First-principles data

crystal & space group & case & functional & calculated band gap [eV] & experiment \\
\hline
Au$_3$SF$_2$ & No. 71 & - & rVV10 & 0.0 & - \\
Ga$_2$Al$_2$NSb$_3$ & No. 8 & - & r2SCAN & 0.0 & - \\
CsZnInCl$_6$ & No. 149 & - & mTASK & 5.6 & - \\
palmierite-type Ba$_3$V$_2$O$_8$ & - & at 12 GPa & r2SCAN+SOC & 4.3 & Ba3V2O8 (R-3m) at ambient pressure: optical gap 3.57 eV (powder, diffuse reflectance edge) \\